DFT results

MoWRu2Co4 [Amm2]; MACE-MPA-0 (machine-learned potential); Hill-averaged shear modulus GH: 121.6 GPa; E_VRH: 314.7 GPa; Voigt-Reuss-Hill Poisson ratio ν_VRH: 0.294; polycrystalline longitudinal sound velocity: 5.927 km s⁻¹; polycrystalline shear wave velocity: 3.202 km s⁻¹; θD^el: 457.8 K
orthorhombic LaZn2 [Imma], (010) biaxial strain, ε = -0.75%; PBEsol; average volume per atom: 20.8 A^3/atom; vs measured: unstrained LaZn2 (Imma): volume = 23.00 Å³/atom (diffraction)
orthorhombic VMnIrAu [Pmmm]; PBEsol (remark: doubtful); orbital moment of the most magnetic element: 0.015 μ_B; Hill-averaged shear modulus GH: 126.6 GPa; E_VRH: 317.9 GPa; Voigt-Reuss-Hill Poisson ratio ν_VRH: 0.256; polycrystalline longitudinal sound velocity: 5.116 km s⁻¹; polycrystalline shear wave velocity: 2.929 km s⁻¹
tetragonal RhNi4 [I4/mmm], (001) biaxial strain, ε = +2%; PBEsol; D(E) averaged from about 0.2 eV below to about 0.2 eV above EF: 1.711 states/eV per atom; spin polarization around the Fermi energy: -50.84 %; highest spin magnetic moment among all atomic sites: 0.660 μ_B; orbital moment of the most magnetic element: 0.054 μ_B; ΔE vs. the undeformed cell: 6.920 meV per atom; half-trace of the in-plane stress tensor (compression negative): 4.617 GPa
monoclinic Rb2PbBr4 [C2/m]; PBEsol (remark: doubtful); electron effective mass m*: 0.59 m₀
UMn2Ge2 [I4/mmm], +2.4% biaxial strain in the (001) plane; PBEsol; average volume per atom: 16.2 A^3/atom; vs measured: unstrained UMn2Ge2 (I4/mmm): volume = 17.12 Å³/atom (diffraction)
triclinic Zn2SnGeP4 [P1]; PBEsol; average volume per atom: 21.0 A^3/atom
orthorhombic AlB3N4 [Amm2]; MS1; average volume per atom: 7.3 A^3/atom
rhombohedral HgCdSTe [R3m], (0001) biaxial strain, ε = -2%; SG4; ΔE vs. the undeformed cell: 6.054 meV per atom; half-trace of the in-plane stress tensor (compression negative): -1.582 GPa
monoclinic NbTaW4CN5 [Pm]; MACE-MPA-0 (machine-learned potential); formation enthalpy: -0.46 eV per atom
orthorhombic BaPdBi2 [Cmcm]; PBEsol; lowest zone-center optical phonon frequency (negative if imaginary): 21.11 cm^-1
tetragonal Mn2AlZn [P4/mmm]; PBEsol; average volume per atom: 12.5 A^3/atom
Pd5AuSn4 [Immm]; r2SCAN; formation enthalpy: -0.37 eV per atom
tetragonal TiMoIr4Ag2 [P-4m2]; SevenNet-0 (machine-learned potential); incompressibility: 239 GPa
tetragonal MgPb4SSe4 [I4/m], (001) biaxial strain, ε = +0.5%; GLLB-SC; calculated E_gap: 1.72 eV
cubic Sb2Ga2PAs3 [F-43m]; PBEsol; D(E) averaged from about 0.4 eV below to about 0.4 eV above EF: 0.554 states/eV per atom
rhombohedral Ti3Te4 [R-3], (0001) biaxial strain, ε = -2%; PBEsol+DMFT; maximum PM-phase persistent d-shell moment: 0.286 μ_B; maximum instantaneous local moment of a d shell: 1.625 μ_B
tetragonal Na3TaSe4 [I-42m]; MACE-MPA-0 (machine-learned potential); incompressibility: 22 GPa
tetragonal TiAu2 [I4/mmm], (110) biaxial strain, ε = -0.75%; MACE-MPA-0 (machine-learned potential); average volume per atom: 17.0 A^3/atom; vs measured: unstrained TiAu2 (I4/mmm): volume = 16.74 Å³/atom (diffraction)
tetragonal Fe2Ru9Cu [P4/mmm], (001) biaxial strain, ε = -1.5%; PBEsol; average volume per atom: 12.5 A^3/atom
orthorhombic MgCoO2 [Pmmm]; PBEsol+DMFT; maximum PM-phase persistent d-shell moment: 2.856 μ_B; maximum instantaneous local moment of a d shell: 2.880 μ_B
Ba5AuZn4 [P4/mmm]; PET-MAD-S 1.6 (machine-learned potential); Hill-averaged shear modulus GH: 15.74 GPa; E_VRH: 39.71 GPa; elastic constant C11: 46.17 GPa; elastic constant C12: 18.37 GPa; elastic constant C13: 18.61 GPa; elastic constant C33: 45.95 GPa
triclinic PbSnTe2 [P1]; r2SCAN+rVV10 (remark: doubtful: it includes the strain energy of another functional's geometry); E − E(Amm2 ordering): 0.258 meV per atom
orthorhombic NaAuSe [Cmcm]; BEEF-vdW; formation enthalpy: -0.65 eV per atom
alpha-Sr2VO4 [I4/mmm], -0.75% biaxial strain in the (001) plane; PBEsol+DMFT; maximum PM-phase persistent d-shell moment: 0.667 μ_B; maximum instantaneous local moment of a d shell: 1.577 μ_B; quasiparticle mass renormalization: 2.075
orthorhombic NiAgF4 [Cmmm]; HSE06; formation enthalpy: -1.77 eV per atom
hexagonal CdCeCu2 [P63/mmc]; PBEsol; magnetic moment: 0.03 μB/atom
rhombohedral YSiO [R-3m]; MS1; formation enthalpy: -2.29 eV per atom
triclinic C6H16O14 [P-1], 1 GPa; GW (G0W0 from HSE06); calculated E_gap: 8.55 eV
trigonal Cs2IrF6 [P-3m1]; HSE06; average volume per atom: 19.7 A^3/atom; vs measured: volume = 18.78 Å³/atom (296 K, diffraction)
KScS2 [P63/mmc]; PBEsol; formation enthalpy: -1.82 eV per atom
monoclinic Ga3BN3Sb [Cm], 9 GPa; v2-sregTM; D(E) averaged from about 0.2 eV below to about 0.2 eV above EF: 0.220 states/eV per atom